DFT results

HSE06 run on TaNb₃V₄Al₄ [Pmm2], +1% biaxial strain parallel to (001), zero out-of-plane strain finished: mean density of states in a window of roughly ±0.4 eV centred on EF = 0.601 states/eV per atom, elastic strain energy = 4.102 meV atom⁻¹, mean in-plane stress σ∥ (positive = tensile) = 4.038 GPa
PET-OMat-S (machine-learned potential) run on Mg4PtCuGe2 [P-6m2] finished: lowest q = 0 optical phonon frequency ν_opt (minus sign if imaginary) = 58.20 cm⁻¹
vdW-DF-cx run on Pd₂Cu₂InSn [I4mm], +1.6% biaxial strain parallel to (110), zero out-of-plane strain finished: mean density of states in a window of roughly ±0.2 eV centred on EF = 0.402 states/eV per atom
LAK run on CsCl-type VRu, +1.5% strain applied along the [111] axis finished: mean atomic volume = 13.9 Å^3/atom [experiment: unstrained VRu (Pm-3m): volume 13.50 Å³/atom (diffraction)]
PET-OMAD-S (machine-learned potential) run on BeZn₂STe₂ [P6₃mc], +1.5% (112̄0) biaxial strain finished: elastic strain energy = 3.858 meV atom⁻¹, mean in-plane stress σ∥ (positive = tensile) = 1.741 GPa
PET-MAD-S 1.6 (machine-learned potential) run on Ti2VC2Si [P3m1] finished: c44 = 161.0 GPa, isotropic Poisson ratio (VRH) = 0.218, isotropic aggregate VP = 8.584 km s⁻¹, transverse elastic wave velocity in the polycrystal = 5.153 km s⁻¹, Debye temperature from elastic constants = 751.5 K
HISS+SOC run on AgGaSi₅ [P4/mmm] finished: mean density of states in a window of roughly ±0.2 eV centred on EF = 0.346 states/eV per atom
r2SCAN run on HfV₃C₄ [Pmm2] finished: mean atomic volume = 12.3 Å^3/atom
RS-DDH+SOC run on YGaF₆ [R3̄] finished: theoretical VBM–CBM gap = 12.35 eV
PBEsol run on La₂CoRh₂Ni [C2/m], -0.8% strain applied along the [010] axis (remark: without LO-TO splitting) finished: highest Γ-point phonon frequency = 247 cm⁻¹
evGW0@r²SCAN run on tetragonal scheelite bismuth vanadium tetraoxide, +1% strain applied along the [001] axis finished: theoretical VBM–CBM gap = 3.82 eV
rVV10 run on 1T-chromium ditelluride finished: magnetization M = 0.82 Bohr magnetons per atom [experiment: saturation moment per atom 0.7 μB (magnetisation)]
r2SCAN run on Sn₇Se₅Te₂ [R3̄m] finished: lowest q = 0 optical phonon frequency ν_opt (minus sign if imaginary) = -55.34 cm⁻¹
PET-OMAD-S (machine-learned potential) run on AuPd2Zn [P4/mmm] finished: c44 = 94.30 GPa, isotropic Poisson ratio (VRH) = 0.353, isotropic aggregate VP = 4.244 km s⁻¹, transverse elastic wave velocity in the polycrystal = 2.024 km s⁻¹, Debye temperature from elastic constants = 276.0 K
PBEsol run on InAl₅As₆ [C222] finished: bulk modulus B = 69 GPa
LDA run on Ti5NbRh2 [P-4m2] finished: mean density of states in a window of roughly ±0.2 eV centred on EF = 1.335 states/eV per atom
LDA run on RuNi₂Cu [P6̄m2] (remark: doubtful: it includes the strain energy of another functional's geometry) finished: heat of formation = 0.11 eV per atom
r2SCAN run on Y₆InBiO₂ [Fm3̄m] finished: mean density of states in a window of roughly ±0.4 eV centred on EF = 0.830 states/eV per atom, max. Γ phonon freq. (computed cell) = 359.8 cm⁻¹, mixing energy relative to Y₃InO and Y₃BiO in the Pm3̄m structure = 3.667 meV atom⁻¹
WC run on ScAl₂N₃ [P6̄m2], +0.75% strain applied along the [11̄00] axis finished: theoretical VBM–CBM gap = 2.31 eV
HSE06 run on InAlN₂ [I4̄2d], -1.5% strain applied along the [001] axis finished: theoretical Eg (direct) = 2.528 eV [experiment: Al0.5In0.5N (alloy, wurtzite, P63mc): optical gap 2.56 eV (film, sputtered on sapphire, degenerate n-type 10^20-10^21 cm-3, Burstein-Moss shifted)]
PET-OMat-S (machine-learned potential) run on NaCu₂Ag₃Cl₆ [C2] finished: mean atomic volume = 25.0 Å^3/atom
PBEsol run on Mg₂NiAu₄ [I4/mmm] finished: lowest q = 0 optical phonon frequency ν_opt (minus sign if imaginary) = 23.54 cm⁻¹, phonon resistivity ρph perpendicular to c at room temperature = 12.44 μΩ·cm, phonon-limited resistivity along the c axis at room temperature = 16.45 μΩ·cm, EPC constant λ = 0.159, electron mean free path (EMFP) at room temperature = 19.89 nm
r2SCAN run on double perovskite barium zinc tungstate, +3.6% biaxial strain parallel to (110), zero out-of-plane strain (remark: without LO-TO splitting) finished: highest Γ-point phonon frequency = 760 cm⁻¹ [experiment: unstrained Ba2ZnWO6 (Fm-3m): highest zone-centre phonon 822 cm⁻¹ (powder, Raman)]
SCAN run on FeIr₃ [P6₃/mmc] (remark: not the ground state) finished: mean density of states in a window of roughly ±0.4 eV centred on EF = 0.894 states/eV per atom, spin polarization near the Fermi level = 42.89 %, max. atomic spin moment ms = 3.143 Bohr magnetons
r2SCAN run on Mn₂NiPt₉ [P3̄m1] finished: heat of formation = -0.37 eV per atom
optB88-vdW run on Hf₃Zr [Pmm2] finished: mean density of states in a window of roughly ±0.2 eV centred on EF = 0.888 states/eV per atom, average vF = 3.192 10⁵ m/s
MACE-MPA-0 (machine-learned potential) run on VMoP₂ [P3̄m1] finished: bulk modulus B = 229 GPa
PBEsol run on HfGeO4 [I-4m2] finished: heat of formation = -2.54 eV per atom
MACE-MPA-0 (machine-learned potential) run on ScPt₇ [Fm3̄m] finished: mean atomic volume = 15.9 Å^3/atom
MACE-MPA-0 (machine-learned potential) run on Ga7P2N4Sb [R3m] finished: lowest q = 0 optical phonon frequency ν_opt (minus sign if imaginary) = 21.05 cm⁻¹
TM run on Nb₅In [P4/mmm], +3.6% (001) biaxial strain finished: mean density of states in a window of roughly ±0.2 eV centred on EF = 0.770 states/eV per atom, elastic strain energy = 35.89 meV atom⁻¹, mean in-plane stress σ∥ (positive = tensile) = 8.852 GPa
PBEsol run on Ta₃WCo₂ [Fmm2], +1.5% biaxial strain parallel to (001), zero out-of-plane strain finished: lowest q = 0 optical phonon frequency ν_opt (minus sign if imaginary) = 83.39 cm⁻¹